First-principles data

Compound & Space group & Case & Theory & Remark & Result & experiment \\
\hline
wurtzite BP & - & beryllium substituting for boron & a hydrogen-like model (on r2SCAN's band mass) & a hydrogen-like estimate & acceptor ionization energy 0.08 eV; depth ΔE of the deepest defect level from the closer of Ec and Ev 0.08 eV & - \\
trigonal CsGa3Th3Te3 & #162 & (0001) surface & r2SCAN & - & work function 0.89 eV & - \\
CsTaF6 & R-3 & - & r2SCAN & - & particle elongation (Gibbs–Wulff construction) 1.18; Wulff shape flatness 1; fraction of the Wulff shape covered by the predominant {hkl} family 60 %; Wulff-shape surface energy Σγ_hkl A_hkl/ΣA_hkl 0.12 J/m2; 5 nm particle formation energy -3.519 eV atom⁻¹; ECS sphericity 0.91 & - \\
hexagonal NbWC2 & #194 & (10-13) surface & r2SCAN & - & E_surf 2.00 J/m2 & - \\
monoclinic CuBeGaSe3 & #9 & (110) surface & r2SCAN+rVV10 & - & E_surf 0.69 J/m2 & - \\
cubic PbW2O8 & #198 & - & r2SCAN & - & ρ_calc 5.85 g/cm^3; decomposition energy ΔEd (compound minus competing phases) 138 meV/atom; cohesive energy per atom 5.61 eV atom⁻¹ & - \\
monoclinic HfZr4Ti2TcSe16 & #12 & - & r2SCAN+rVV10 & - & ΔEf -1.33 eV atom⁻¹ & - \\
trigonal Co5Si & #164 & - & r2SCAN & - & ΔEf -0.14 eV atom⁻¹ & - \\
orthorhombic Ta3Nb2O11ClF & #63 & - & r2SCAN+D4 & the magnetic order is undecided & magnetization M 0.04 μ_B/atom & - \\
tetragonal Cu2AlBS4 & #82 & - & r2SCAN & - & ΔEf -0.70 eV atom⁻¹ & - \\
cubic Cr3B7O13Br & - & - & r2SCAN+U & - & volume per atom 9.3 Å^3/atom & volume = 9.30 Å³/atom (diffraction) \\
BaThP2 & R-3m & - & r2SCAN & - & shear modulus G 41 GPa; Young's modulus of elasticity 101 GPa & - \\